| Formula | Symmetry | System | measured | Theory | Remark | Result |
|---|---|---|---|---|---|---|
| Ru2Ni | P4/nmm, No. 129 | -2% biaxial strain in the (100) plane | - | PBEsol | - | DOS within ~0.2 eV of E_F 1.238 states/eV per atom; energy difference ΔE with respect to the unstrained lattice 19.38 meV atom⁻¹; mean biaxial stress (tension positive) -12.38 GPa |
| zinc-blende TaN | F-43m, No. 216 | - | - | r²SCAN+rVV10 | - | DOS within ~0.2 eV of E_F 0.582 states/eV per atom; mean carrier speed at the Fermi energy 4.187 10⁵ m/s |
| TiTaMo2 | P4/mmm | - | - | PBEsol | - | DOS within ~0.2 eV of E_F 1.272 states/eV per atom; mean carrier speed at the Fermi energy 4.388 10⁵ m/s |
| CoIr2 | P-3m1, No. 164 | +3% biaxial strain in the (0001) plane | - | PBEsol | - | DOS within ~0.2 eV of E_F 1.145 states/eV per atom; mean carrier speed at the Fermi energy 4.318 10⁵ m/s; spin polarization ratio near the Fermi energy -21.06 %; max. atomic spin moment m_s 1.638 μB; energy difference ΔE with respect to the unstrained lattice 49.47 meV atom⁻¹; mean biaxial stress (tension positive) 19.14 GPa |
| Ti4W2AlSn | R-3m, No. 166 | - | - | PBEsol | - | DOS within ~0.2 eV of E_F 0.496 states/eV per atom |
| Cu2Co3Ni3 | P4mm, No. 99 | - | - | PBE | - | DOS within ~0.2 eV of E_F 1.119 states/eV per atom; spin polarization ratio near the Fermi energy -69.01 %; max. atomic spin moment m_s 1.713 μB |
| Sc2GaBi3 | P-6m2, No. 187 | - | - | PBE | - | DOS within ~0.2 eV of E_F 0.677 states/eV per atom |
| PbSi4C3Ge2 | R3m, No. 160 | at 8 GPa | - | GFN1-xTB (tight binding) | - | DOS within ~0.2 eV of E_F 0.158 states/eV per atom |
| LiPt2 | Fd-3m | - | - | PBEsol | doubtful | DOS within ~0.2 eV of E_F 0.399 states/eV per atom |
| RuNb2WC4 | Pmm2 | - | - | LDA | - | DOS within ~0.2 eV of E_F 0.415 states/eV per atom |
| RhNi2Al3 | P-3m1, No. 164 | - | - | RPBE | - | DOS within ~0.2 eV of E_F 0.581 states/eV per atom |
| Al | Fm-3m | - | shear modulus = 25 GPa, Young's modulus = 69 GPa (wire), C11 = 108 GPa (fcc, single crystal, 298 K), C12 = 61 GPa (single crystal, 300 K) | LDA | - | DOS within ~0.2 eV of E_F 0.374 states/eV per atom; mean carrier speed at the Fermi energy 14.89 10⁵ m/s; modulus of rigidity (Hill average) 42.10 GPa; polycrystalline Young's modulus (Hill) 109.9 GPa; elastic modulus C11 145.7 GPa; elastic modulus C12 68.08 GPa |
| MoReS4 | - | isolated sheet, +2.4% biaxial strain in its plane | - | WC | - | DOS within ~0.2 eV of E_F 0.542 states/eV per atom |
| ReB4 | Immm | +2.25% biaxial strain in the (010) plane | - | PBEsol | - | DOS within ~0.2 eV of E_F 0.224 states/eV per atom |
| TiMoN2 | P63/mmc | -3% biaxial strain in the (0001) plane, other dimensions held | - | PBEsol | - | DOS within ~0.2 eV of E_F 0.566 states/eV per atom |
| Ni3Cu3Sn2 | P-6m2, No. 187 | - | - | LDA | - | DOS within ~0.2 eV of E_F 0.515 states/eV per atom |
| NbTaCo4 | F-43m | - | - | PBE | - | DOS within ~0.2 eV of E_F 1.528 states/eV per atom |
| Ta2NbSi6 | C222, No. 21 | - | - | r2SCAN | doubtful: the average over energy may be far from the value at the Fermi level itself, and can even change the other way | DOS within ~0.2 eV of E_F 0.346 states/eV per atom |
| Pd4Al3Pb | R3, No. 146 | - | - | r2SCAN | - | DOS within ~0.2 eV of E_F 0.198 states/eV per atom |
| LaGa2 | P6/mmm | on the lattice of SrGa2 | - | TPSS | - | DOS within ~0.2 eV of E_F 0.566 states/eV per atom; mean carrier speed at the Fermi energy 4.929 10⁵ m/s |
| TiSe2 | - | isolated sheet | - | PBE | - | DOS within ~0.2 eV of E_F 0.273 states/eV per atom; in-plane ⟨Y_2D⟩ 57.64 N/m |
| C11b WSi2 | - | - | shear modulus = 204 GPa, Young's modulus = 468 GPa, Poisson's ratio = 0.15 (single crystal, ultrasonic pulse echo at room temperature) | PBE | - | DOS within ~0.2 eV of E_F 0.089 states/eV per atom; modulus of rigidity (Hill average) 189.6 GPa; polycrystalline Young's modulus (Hill) 441.2 GPa; structural energy difference relative to the P6222 form -68.35 meV atom⁻¹; polycrystalline Poisson's ratio ν (Hill average) 0.164; aggregate compressional wave velocity V_P 6.967 km/s |
| Ga2NSb | P3m1, No. 156 | - | - | r²SCAN+rVV10 | - | DOS within ~0.2 eV of E_F 0.315 states/eV per atom |
| LiCuAl2 | Fm-3m, No. 225 | - | - | WC | - | DOS within ~0.2 eV of E_F 0.224 states/eV per atom; mean carrier speed at the Fermi energy 8.894 10⁵ m/s |